| formula | symmetry | system | theory | remark | result | lab value |
|---|---|---|---|---|---|---|
| orthorhombic Ba₃Ni | Cmmm | - | MACE-MPA-0 (machine-learned potential) | - | bulk modulus 13 GPa | - |
| rhombohedral ordered Mg₀.₅Zn₀.₅S₀.₅Se₀.₅ | R3m | +2% (10-10) biaxial strain | HSE06@PBE | - | computed band gap 2.74 eV | - |
| tetragonal V₂Fe | I4/mmm | cell parameters taken from V₂Ru | LDA | - | density of states within about 0.2 eV of the Fermi level 1.111 states/eV per atom; mean Fermi velocity 2.678 10⁵ m/s; spin polarisation near the Fermi level 24.25 %; largest spin moment on one atom 0.397 μB | - |
| orthorhombic ordered In₀.₁₂₅Ga₀.₆₂₅Al₀.₂₅P₀.₂₅As₀.₇₅ | Fmm2 | -1.5% (001) biaxial strain | HSE06 | - | computed band gap 1.71 eV | - |
| rhombohedral TiNi₄ | R-3m | - | r2SCAN | - | volume 11.5 Å³/atom | - |
| trigonal indium suboxide (In₂O) | P-3m1 | - | LDA | doubtful: it includes the strain energy of another functional's geometry | formation energy -0.78 eV/atom | - |
| monoclinic LiH₄PCO₃ | P2₁/c | - | SevenNet-0+D3(BJ) (machine-learned potential) | - | volume 9.7 Å³/atom | volume = 9.95 Å³/atom (85 K, diffraction) |
| monoclinic Bi₅SiS₅ | C2/m | - | LDA (VWN) | - | density of states within about 0.4 eV of the Fermi level 0.373 states/eV per atom | - |
| CoNi6Sb | P4/mmm | +0.5% biaxial strain in the (110) plane | PBEsol | - | magnetic moment 0.51 μB/atom | - |
| Ti3C2Si | P63/mmc | +0.75% shear strain between [11-20] and [0001] | vdW-DF-cx | - | density of states within about 0.4 eV of the Fermi level 0.312 states/eV per atom | - |
| tetragonal Co₈Pt | I4/mmm | - | r2SCAN | - | formation energy -0.05 eV/atom | - |
| YBr3 | R-3 | - | rVV10 | - | elastic constant C13 5.73 GPa; elastic constant C33 23.15 GPa; elastic constant C44 5.59 GPa; Poisson's ratio (Hill average) 0.288 | - |
| L12 TiPd₃ | - | -3% biaxial strain in (111), no Poisson relaxation | PBEsol | - | density of states within about 0.2 eV of the Fermi level 0.472 states/eV per atom; mean Fermi velocity 2.328 10⁵ m/s; energy relative to the unstrained cell 46.23 meV/atom; mean in-plane stress, positive in tension -18.35 GPa | - |
| monoclinic ordered MgSe₀.₂₅S₀.₂₅Te₀.₅ | C2 | - | LDA | - | computed band gap 2.31 eV | - |
| CaH2 | Fm-3m | started as Pbcn | r2SCAN | - | density 1.755 g/cm³; mean distance to the nearest neighbour 2.347 Å; lattice constant a 5.421 Å; shortest distance from Ca to another atom 2.347 Å | CaH2 (orthorhombic, Pnma): density = 1.9 g/cm³ (calculated from unit cell) |
| BaCoO2 | Cmme | - | TM | - | magnetic moment 0.00 μB/atom | - |
| hexagonal UPdSb | P6₃/mmc | - | r2SCAN | - | magnetic moment 0.99 μB/atom | - |
| rhombohedral TlRbSn₂O₃ | R-3m | - | HSE06 | - | computed smallest direct gap 2.107 eV; median energy of the optical transitions 5.027 eV | - |
| orthorhombic Au₇AgCuSn₃ | Imm2 | +1.2% [010] uniaxial strain | PBEsol | - | volume 18.0 Å³/atom | - |
| Au3Ga3Se4Te2 | - | sheet, on the lattice of In3Ga3Se4Te2 | r2SCAN | - | density of states within about 0.2 eV of the Fermi level 0.263 states/eV per atom | - |
| Cr2WCo5 | Cmmm | - | HSE06 | doubtful: the cell isn't fully relaxed; without LO-TO splitting | highest zone-center phonon 287 cm-1 | - |
| rhombohedral Al₄B₃P₃As₄ | R3m | +0.75% [0001] uniaxial strain | SCAN | - | electron effective mass 0.32 m_e | - |
| orthorhombic Cu₂CdSiS₄ | Ama2 | - | HSE06 | doubtful: it includes the strain energy of another functional's geometry | energy relative to the I-42m order 179.1 meV/atom | - |
| Sc8Ru2LiZn | I4/mmm | - | PBEsol | - | volume 19.7 Å³/atom | - |